Simulation summary

Crystal, Symmetry, Case, Theory, Remark, Highest Γ-point phonon frequency [1/cm], measured
D022 tantalum trialuminide, -, -, DFT-r2SCAN, without LO-TO splitting, 367, -
WMoO4, P-6m2, +1% uniaxial strain along [1-100], PBE+D3(BJ), without LO-TO splitting, 717, -
dicalcium nitride (Ca2N), R-3m, -, vdW-DF-cx, without LO-TO splitting, 413, -
indium nitride (InN), -, +1.2% shear deformation between [0001] and [1-100], DFT-PBEsol, without LO-TO splitting, 560, "InN (F-43m): highest zone-centre phonon = 457 cm⁻¹ (film, Raman scattering)"
barium indium tantalate (Ba2InTaO6), P4/mmm, -, PET-OMat-S (machine-learned potential), without LO-TO splitting, 722, -
RuB2, Pmmn, -1% uniaxial strain along [001], DFT-r2SCAN, without LO-TO splitting, 819, -
ordered Hf0.5Zr0.5O2, Pc, under biaxial strain of -0.5% in the (010) plane, DFT-r2SCAN, without LO-TO splitting, 758, -
ordered ZnSe0.5Te0.5, P3m1, +1.5% shear deformation between [1-100] and [0001], Stillinger-Weber (force field), without LO-TO splitting, 315, -